Computed values

Task: estimate the DFT-PBEsol result for Zn11Sn3Ge4Sb2Te10 [I-4m2].
Answer: V/N 28 Å³/atom

Task: estimate the r2SCAN+rVV10 result for Cu2CoSe3 [Pc].
Answer: V/N 17 Å³/atom

Q: What does DFT (r2SCAN) give for MgGa2TiO6 [Pna2_1]?
A: The V/N is 10 Å³/atom.

Task: estimate the r2SCAN+rVV10 result for CuMoTe2S6 [P1].
Answer: V/N 24 Å³/atom

Q: What does DFT (r2SCAN) give for Fe16Al6GeO32 [P1]?
A: The V/N is 10 Å³/atom.

Q: What does DFT (r2SCAN) give for La4GdO7 [R-3m]?
A: The V/N is 16 Å³/atom.

Q: What does DFT (r2SCAN) give for Mn2FeNiB4 [Pmma]?
A: The V/N is 8 Å³/atom.

Task: estimate the r2SCAN+rVV10 result for MoTe [Pnma].
Answer: V/N 20 Å³/atom

Task: estimate the DFT (r2SCAN) result for GaSiBO5 [Cmcm].
Answer: V/N 9 Å³/atom

In experiments on FeO (R-3m), the volume is 10.04 Å³/atom (12 K, diffraction).
Q: What does r2SCAN+U give for FeO [P2]?
A: The V/N is 10 Å³/atom.

Q: What does DFT (r2SCAN) give for Ti7Co6Cu2Sb8 [Imm2]?
A: The V/N is 18 Å³/atom.

Q: What does DFT (r2SCAN) give for ScRh3Ge [P4/nmm]?
A: The V/N is 16 Å³/atom.